First-principles data

With vdW-DF2, we obtain for VMoO₅ (vanadyl molybdate) (P4/n) a V/N of 15 A^3/atom. In experiments on VMoO5 (P4/n), the volume is 13.30 Å³/atom (diffraction).

With PBE+D3, we obtain for EuSe₂ (europium diselenide) (I4/mcm) a formation enthalpy of -1.4 eV atom⁻¹.

With DFT-r2SCAN, we obtain for Ru₂Gd (P6₃/mmc) a formation enthalpy of -0.2 eV atom⁻¹. In the lab, it shows a formation enthalpy of -65.1 kJ/mol, or -0.2249 eV/atom (powder, direct synthesis calorimetry).

With MS2, we obtain for Rb3Sb2Br9 (P-3m1) a calculated bandgap of 2.0 eV. As measured, it has an optical gap of 2.48 eV (at an unstated temperature).

With revTPSS, we obtain for cubic strontium dichloride a formation enthalpy of -2.6 eV atom⁻¹. Experiment gives it a formation enthalpy of -828.4 kJ/mol (298 K).

Calculations on zircon-type yttrium chromate(V) with RPBE yield a V/N of 14 A^3/atom. Experimentally, it has a volume of 13.17 Å³/atom (diffraction).

With PBE+D3, we obtain for double perovskite cesium sodium iron chloride (Fm3̄m) a spin magnetic moment of Fe of 3.85 μB. Measurements on it find an ordered moment of 3.4 μB (for Fe, 1.5 K, neutron powder diffraction).

With DFT-HSE06, we obtain for MgO (magnesia) (Fm3̄m) (on the r2SCAN structure) a calculated bandgap of 6.5 eV. When it is measured, the band gap is 7.83 eV (rock salt).